Simulation summary

formula & space group & system & measured & theory & remark & formation energy from the elements [eV per atom] \\
\hline
VSi3C4 & P3m1 & - & - & r²SCAN & - & -0.20 \\
NdCoB2 & Pmn21 & - & - & PET-OMat-S (machine-learned potential) & - & -0.22 \\
GaAl6Sb7 & R3m & - & - & MACE-MPA-0+D3(BJ) (machine-learned potential) & - & -0.09 \\
cubic perovskite YAlO3 & - & - & YAlO3 (perovskite, Pnma): formation enthalpy -1813.4 kJ/mol, or -3.7589 eV/atom (298 K) & r²SCAN & doubtful: it includes the strain energy of another functional's geometry & -3.58 \\
Zr5Nb2N7 & C2/m & - & - & PET-OMAD-S (machine-learned potential) & - & -1.74 \\
PbSn4Se5 & I4/mmm & - & - & PET-OMat-S (machine-learned potential) & - & -0.46 \\
Mn2IrCu & Pmmm & - & - & PET-OMat-S (machine-learned potential) & - & 0.00 \\
K2TaNbO6 & P4/mmm & - & - & GGA-PBE & - & -2.61 \\
Sc5GaN6 & C2/m & - & - & PET-MAD-S 1.6+D3(BJ) (machine-learned potential) & - & -1.95 \\
β-Si3N4 & - & - & formation enthalpy -828 kJ/mol, or -1.226 eV/atom (powder, 298.15 K, fluorine combustion calorimetry) & r²SCAN & doubtful: it includes the strain energy of another functional's geometry & -1.33 \\
TiNbN2 & R-3m & - & - & r²SCAN & - & -1.55 \\
Cs3Tl2Cl5 & P4/mmm & - & - & DFT-LDA & doubtful: it includes the strain energy of another functional's geometry & -1.65 \\
Sc3InGa2N6 & C2/c & - & - & GGA-PBEsol & - & -1.02 \\
V2NbCN2 & Pm & - & - & DFT-LDA & doubtful: it includes the strain energy of another functional's geometry & -0.97 \\
MgSiO3 & C2/m & - & MgSiO3 (Pbca): formation enthalpy -1546 kJ/mol (298 K) & MACE-MPA-0 (machine-learned potential) & - & -2.92 \\
Li2ScNbRh4 & R-3m & - & - & MS2 & doubtful: it includes the strain energy of another functional's geometry & -0.46 \\
Ge3Ga2Te6 & R3m & - & - & rev-vdW-DF2 & - & -0.15 \\
HfWCN & P3m1 & - & - & MACE-MPA-0 (machine-learned potential) & - & -0.54 \\
Sn5C3 & P-43m & - & - & GGA-PBEsol & - & 0.94 \\
Ga2Al2PAs3 & Cm & - & - & PET-OMat-S (machine-learned potential) & - & -0.43 \\
Sc2AlGaN4 & P-1 & P-1 atomic arrangement with 80% mixed pairs & - & GGA-PBEsol & doubtful: it includes the strain energy of another functional's geometry & -1.33 \\
PbSi7C8 & P3m1 & - & - & DFT-LDA & - & 0.07 \\
Pb2MgF6 & P-3m1 & - & - & GGA-PBE & - & -2.66 \\
Zn2SSe & F-43m & - & - & GGA-PBE & - & -0.78 \\
Na6ZnSb2 & C2/m & - & - & optB88-vdW & - & -0.32 \\
MgReS4 & P2/m & - & - & PET-OMat-S (machine-learned potential) & - & -0.48 \\
GeO2 & I-4m2 & - & GeO2 (phase not stated): formation enthalpy -131.7 kcal/mol (298 K) & r2SCAN+D3(BJ) & doubtful: it includes the strain energy of another functional's geometry & -1.76 \\
ScBN2 & P-6m2 & - & - & rVV10 & - & 0.22 \\
K10N3Br & P-6m2 & - & - & GGA-PBEsol & - & 0.16 \\
Li3Cu & Pm-3m & - & - & SevenNet-0 (machine-learned potential) & - & 0.02 \\
TiReS4 & P-6m2 & - & - & rev-vdW-DF2 & - & -0.88 \\
Ir3AuAlB7 & Pm & - & - & GGA-PBEsol & - & 0.05 \\